Ba$_{2}$Br$_{2}$FH (space group P$\bar{4}$m2) by optB88-vdW → cell volume per atom 25 Å³/atom
CdCu$_{2}$S$_{2}$SiTe$_{2}$ (space group C2), +2% axial strain in the [001] direction by PBEsol → strain-induced change in total energy 1.373 meV per atom, tension-positive uniaxial stress 0.990 GPa
Al$_{4}$FeRu$_{3}$ (space group P4/mmm) by HSE06 → cell volume per atom 13 Å³/atom
2H-AgAlO$_{2}$ by r2SCAN0 → theoretical E$_{gap}$ 3.9 eV [experimental value: AgAlO2 (Pna21): band gap 2.83 eV]
Rb$_4$KH$_5$ (space group R$\bar{3}$m, rhombohedral), -1% biaxial strain in the (0001) plane by DSH → theoretical E$_{gap}$ 5.8 eV
beta-MnNi, +4.5% axial strain in the [111] direction by r2SCAN → cell volume per atom 13 Å³/atom [experimental value: unstrained MnNi (Pm-3m): volume 13.23 Å³/atom (diffraction)]
CaLa$_{2}$Pd$_{3}$ (space group P4/mmm) by r2SCAN → theoretical E$_{gap}$ 0.0 eV
O$_{2}$Se (space group Pmc2$_{1}$), +2% axial strain in the [010] direction by HSE06+D3 → cell volume per atom 15 Å³/atom [experimental value: unstrained O2Se (P42/mbc): volume 14.58 Å³/atom (139 K, diffraction)]
AlSnY (space group P$\bar{6}$m2), using the LaAlSn cell parameters by LDA → theoretical E$_{gap}$ 0.0 eV
MgO$_{2}$Zn (space group Pmmn), (100)-plane biaxial strain: -1.5% by rMGGAC → theoretical E$_{gap}$ 3.4 eV [experimental value: Mg0.5Zn0.5O (alloy): band gap 4.5 eV (film, metastable solid solution)]
Mg2Cd3Te5 (space group R-3m) by OFR2 → theoretical E$_{gap}$ 0.0 eV [experimental value: Cd0.6Mg0.4Te (alloy, F-43m): band gap 2.35 eV (film, 5 K)]
Pb$_{2}$Se$_{3}$TeZn$_{2}$ (space group Pm) by B1WC → theoretical E$_{gap}$ 1.5 eV
AgMg$_{2}$Sb (space group Fm$\bar{3}$m) by LDA (remark: without LO-TO splitting) → maximum zone-center phonon frequency (no LO-TO splitting) 207 cm-1
Ga$_{2}$MnSe$_{4}$ (space group I$\bar{4}$), (001)-plane biaxial strain: -3.6% by v2-sregTM → theoretical E$_{gap}$ 1.3 eV [experimental value: Ga2MnSe4 (I-4): optical gap 2.5 eV (at 298 K, from a Tauc plot of absorption, on a single crystal)]
NbTiVW (space group F$\bar{4}$3m) by HSEsol+SOC → cell volume per atom 15 Å³/atom
Ir$_{3}$Zn (space group Pmmm) by HISS (remark: without LO-TO splitting) → maximum zone-center phonon frequency (no LO-TO splitting) 215 cm-1